Computed values

InGaAl₅P₇ in R3m by r2SCAN => elastic Debye temperature 483.1 K
monoclinic MgGa$_2$Se$_2$S$_2$ in C2, #5, fixed MgAl$_2$Se$_2$S$_2$ cell by r2SCAN => elastic Debye temperature 278.4 K
chalcopyrite BeGeN$_2$ by r2SCAN => elastic Debye temperature 874.1 K
orthorhombic perovskite MgTiO3 in Pnma by r2SCAN => elastic Debye temperature 829.9 K [expt.: MgTiO3 (R-3): Debye temperature 687 K (from elastic constants, from the density and sound velocities measured by Liebermann)]
Bi2CN2O2 in P-3m1 by LDA => elastic Debye temperature 254.0 K
monoclinic Sr$_2$Au$_2$InGa$_5$ in C2, #5 by PBEsol => elastic Debye temperature 230.0 K
orthorhombic CoRu$_2$ in Cmcm, #63, fixed CoNi$_2$ cell by PBEsol => elastic Debye temperature 712.0 K
tetragonal Bi$_2$Sb$_4$O$_8$BrCl in I4/mmm, #139, fixed In$_2$Sb$_4$O$_8$BrCl cell by PBEsol => elastic Debye temperature 346.9 K
cubic Ba$_2$TiTaO$_6$ in Fm-3m, #225 by PBEsol => elastic Debye temperature 527.4 K
tetragonal MnRh$_2$Cd$_4$ in P4/mmm, #123 by r2SCAN => elastic Debye temperature 227.2 K
trigonal Sr$_2$CdZnO$_2$Te$_2$ in P3m1, #156 by PBEsol => elastic Debye temperature 236.8 K
hexagonal BaAg$_2$ in P6/mmm, #191 by r2SCAN => elastic Debye temperature 166.2 K